Simulation summary

Compound; Symmetry; Case; Functional; Result
Ag1 Ga1 Mg1 Se3; C2221, no. 20; pH: 7; a Pourbaix diagram (r²SCAN+rVV10, with tabulated energies of ions and oxides); "aqueous decomposition free energy ΔG_pbx at 1.23 V and pH 7 2.87 eV/atom; atomic fraction lost to dissolution or gas evolution at pH 7 and 1.23 V (excluding O and H) 83 %; V(O-containing solid products)/V(parent) at pH 7, E = 1.23 V 0.2"
CsCoF6; R-3m; -; HSE; calculated energy band gap 3.13 eV
Ge2 Mn1 Se4; Pnma, no. 62; -; r²SCANh; "calculated E_g^dir 1.73 eV; crystal density 4.74 g/cm^3; ΔE vs. competing phases 45 meV per atom"
double perovskite NiMnIn2O6; -; -; r²SCAN+U; "modulus of rigidity (G) 87 GPa; Young's modulus E 227 GPa"
As1 Au1 S1; Pca21, no. 29; -; G0W0 with spin-orbit coupling; calculated energy band gap 0.74 eV
cubic CoZrF6; -; -; r²SCAN; "largest local moment 2.64 μ_B; magnetisation μ_0M 0.00 T"
Be1 Cd4 Te5; I-4, no. 82; -; r²SCAN+rVV10; magnetization M 0.00 μB/atom
Sc2Ni3Si4; Cmce; (101) surface, no spin; r²SCAN; specific surface energy 1.56 J/m^2